MnPtP [F-43m, cubic] by r²SCAN (remark: without LO-TO splitting) -> highest-frequency Γ mode without LO–TO splitting 223 1/cm
WMoAgAl5 [P4/mmm, tetragonal], (100) in-plane biaxial strain of +3.6% by DFT-LDA -> volume per atom 15.5 A^3/atom
PbMgSeTe [R3m, rhombohedral] by GGA-PBE -> theoretical Eg^dir 0.954 eV
TiSiC2 [P3m1], P3m1 order with 38% unlike pairs by GGA-PBE -> volume per atom 11.8 A^3/atom
willemite-II Si3N4, -0.75% axial strain in the [111] direction by GFN1-xTB (tight binding) -> volume per atom 10.4 A^3/atom [experimental value: unstrained Si3N4 (P63/m): volume 10.40 Å³/atom (295 K, diffraction)]
Li4NbO4 [I4/m, tetragonal], (001) in-plane biaxial strain of +1% by GGA-PBE -> theoretical E_gap 0.00 eV
Li2Au3Cl6 [C2/m, monoclinic] by GGA-PBEsol (remark: doubtful: it includes the strain energy of another functional's geometry) -> E_f -0.63 eV per atom
Mo5Cr2 [Fmmm, orthorhombic], (001) in-plane biaxial strain of +2% by GGA-PBEsol -> volume per atom 14.5 A^3/atom
KMnSb [P4/nmm, tetragonal] by GGA-PBEsol -> volume per atom 27.3 A^3/atom [experimental value: volume 29.00 Å³/atom (diffraction)]
PbGa2H2 [P-3m1, trigonal] by PET-OMat-S (machine-learned potential) -> second-order elastic constant C44 17.94 GPa, VRH Poisson's ratio 0.383, longitudinal sound velocity vl (polycrystalline) 2.744 km/s, speed of sound (shear waves, polycrystal) 1.195 km/s, ΘD (elastic) 158.6 K
Ni9Pt2Pd [P4/mmm] by DFT-LDA (remark: doubtful: it includes the strain energy of another functional's geometry) -> E_f 0.03 eV per atom
Ti2GaSeS2 [C2, monoclinic] by r²SCAN -> density of states N(E) averaged over approximately EF ± 0.4 eV 0.576 states/eV per atom
CoNi3GeSi3 [Pm, monoclinic], +3% biaxial strain parallel to (010), zero out-of-plane strain by r²SCAN -> average distance from each atom to its closest neighbor 2.307 Å, shortest Ge nearest-neighbour distance 2.376 Å, maximum first-shell Ge–neighbour separation r_max 2.708 Å
MnS [P63/mmc], on the lattice of MnSe by GGA-PBE -> density of states N(E) averaged over approximately EF ± 0.2 eV 0.610 states/eV per atom, Fermi velocity averaged over the Fermi surface 2.847 10⁵ m/s, spin polarization ratio near the Fermi energy 23.30 %, largest on-site spin moment 4.264 Bohr magnetons [experimental value: unstrained MnS (Fm-3m): ordered moment 4.54 μB (powder, for Mn, 4.2 K, neutron diffraction)]
BaTi2O5 [C2, monoclinic], -3.6% biaxial strain parallel to (100), zero out-of-plane strain by GGA-PBEsol -> effective mass of electrons 0.84 mₑ
Pb3Ti2SnO9 [Cm, monoclinic] by r²SCAN -> volume per atom 13.0 A^3/atom
ordered HgS0.5Se0.5 [Pmc2_1, orthorhombic] by LAK (remark: doubtful: it includes the strain energy of another functional's geometry) -> E_f -0.03 eV per atom
rock-salt GeSe by LDA+SOC -> E_f -0.25 eV per atom [experimental value: GeSe (Pnma): formation enthalpy -50.3 kJ/mol, or -0.26066 eV/atom (298.15 K)]
Ba3VO5 [I4/mcm, tetragonal] by r²SCAN -> magnetic moment per atom 0.00 Bohr magnetons per atom
ordered W0.5Mo0.5S2 [P-6m2, hexagonal], +2.25% biaxial strain parallel to (0001), zero out-of-plane strain by PET-OMat-S+D3(BJ) (machine-learned potential) (remark: without LO-TO splitting) -> highest-frequency Γ mode without LO–TO splitting 453 1/cm
CuO, isolated sheet by GGA-PBEsol (remark: doubtful: a missing or small moment may come from starting with too little spin, or none) -> density of states N(E) averaged over approximately EF ± 0.2 eV 0.454 states/eV per atom
AlBN2 [Cm, monoclinic] by DFT-LDA -> E_f -1.40 eV per atom
ordered Hg0.25Cd0.75S0.75Se0.25 [P3m1, trigonal] by PET-OMat-S (machine-learned potential) -> G_Hill 16.90 GPa, VRH Young's modulus 45.56 GPa, second-order elastic constant C11 73.56 GPa, second-order elastic constant C12 41.56 GPa, second-order elastic constant C13 34.43 GPa, second-order elastic constant C33 82.08 GPa
ZrGeO4 [Pmn2_1, orthorhombic], (100) in-plane biaxial strain of +3% by AM05 -> effective mass of electrons 0.35 mₑ